YCuZnP₂ in P3m1, trigonal; HSE06; theoretical energy band gap: 0.49 eV
OsBi₄Br₂ in C2/m, monoclinic; HSE06; theoretical energy band gap: 1.04 eV
K2NiF4-type Cs2CdCl4 in I4/mmm; r2SCAN; theoretical energy band gap: 3.83 eV [experiment: Cs2CdCl4 (Ruddlesden-Popper n=1, I4/mmm): optical gap 4.91 eV (nanostructure, 11 nm, diffuse reflectance UV-vis)]
palmierite-type barium orthovanadate; r2SCAN+U; theoretical energy band gap: 4.22 eV [experiment: optical gap 4.0 eV (rhombohedral, fundamental absorption boundary, optical absorption)]
lutetium tellurate (Lu₂TeO₆) in P2/c, monoclinic; DD-r2SCANH with spin-orbit coupling; theoretical energy band gap: 5.24 eV
K₂HP₃O₉ in P1, triclinic; DD-r2SCANH; theoretical energy band gap: 9.95 eV
NbI₂Cl in C2/m, monoclinic; HSE06; theoretical energy band gap: 1.10 eV
K₂Nb₃Cl₉ in C2/m, monoclinic; HSEsol; theoretical energy band gap: 1.64 eV